Simulation summary

Crystal, Space group, System, Theory, Remark, net spin moment [μB/atom], experiment
CrFeAlSb, P21, +1% uniaxial strain along [001], DFT (PBE), -, 0.99, -
TiGa2AlP4, Pm, -, DFT (PBE), -, 0.07, -
La2ZnVO6, P4/mmm, -, DFT (PBE), -, 0.09, -
tetragonal Fe2CoPd5, P4/mmm, (100)-plane biaxial strain: +1.5%, DFT (PBEsol), -, 1.22, -
trigonal CdCo3O4, P3m1, -, DFT (PBE), not the ground state, 1.12, -
CsLuFeO3, Imm2, -, DFT (LDA), -, 0.43, -
TaMoO4, P21/c, -, vdW-DF-cx, -, 0.49, -
Fe2CoNi, P4/mmm, +0.5% biaxial strain in the (100) plane, TPSS, -, 1.97, -
monoclinic Sr2MnP2O8, C2/m, -, PBE+U, -, 0.00, -
rhombohedral HfVGe2, R-3m, with the lattice vectors of HfTiGe2, DFT (PBEsol), -, 0.19, -
monoclinic CoRu3Ge2Si2, Pm, -, DFT (PBEsol), -, 0.07, -
CoO2, -, two-dimensional crystal, WC, -, 0.33, -
tetragonal BaLuNi2O5, P4/mmm, -, DFT (r2SCAN), -, 0.33, -
orthorhombic Mn2Ir2SnSi, Pmn2_1, (001)-plane biaxial strain: -2%, DFT (PBE), -, 1.24, -
rhombohedral MnSe, R-3m, (0001)-plane biaxial strain: +1%, vdW-DF, -, 0.00, -
rhombohedral CrWN2, R-3m, -, DFT (r2SCAN), not the ground state, 0.73, -
cubic PdCuNiSn, F-43m, with the lattice vectors of AgCuNiSn, DFT (PBEsol), -, 0.00, -
tetragonal LiCrNbO4, P4_322, -, DFT (r2SCAN), -, 0.56, -
hexagonal LaCrGe3, P6_3/mmc, (0001)-plane biaxial strain: -1%, revPBE, -, 0.25, "unstrained LaCrGe3 (hexagonal, P63/mmc): saturation moment per atom = 0.24 μB (magnetization)"
tetragonal Mn3PtO, P-4m2, "+1.6% strain along [110], no Poisson relaxation", DFT (r2SCAN), -, 0.00, -
tetragonal BaSrRuTiO6, P4_2/mmc, -, DFT (r2SCAN), doubtful, 0.20, -
NiClI, -, "two-dimensional crystal, -1.2% in-plane biaxial strain", hybrid DFT (HSE06), doubtful, 0.67, -
CoBr2, -, "two-dimensional crystal, +3% in-plane biaxial strain", DFT (PBEsol), -, 1.00, -
cubic FeCl3, Pm-3m, under an applied pressure of 6 GPa, DFT (PBEsol), -, 0.00, -
rutile CrO2, P4_2/mnm, -, TPSS, -, 0.67, saturation moment per atom = 0.69 μB (0 K)
tetragonal TiCoCuNi, P4mm, with the lattice vectors of TiCoCuAl, r²SCAN+rVV10, -, 0.46, -
monoclinic TiV3O8, Cm, -, WC, -, 0.25, -
rhombohedral SbFeO3, R3c, "+1% (0001) biaxial strain, out-of-plane dimension fixed", DFT (PBEsol), -, 0.00, -
cubic Ni3Pd, Fm-3m, -, DFT (r2SCAN), -, 0.59, "Ni0.75Pd0.25 (alloy, Fm-3m): saturation moment per atom = 0.59 μB"
tetragonal CrTi3ZrN5, I4mm, (001)-plane biaxial strain: -1.6%, DFT (PBEsol), -, 0.23, -
tetragonal MnFeCo3Ni3, P-4m2, (001)-plane biaxial strain: -3%, DFT (r2SCAN), -, 1.73, -
hexagonal LiGd2ZnIn2, P-6m2, -, DFT (PBE), -, 2.52, -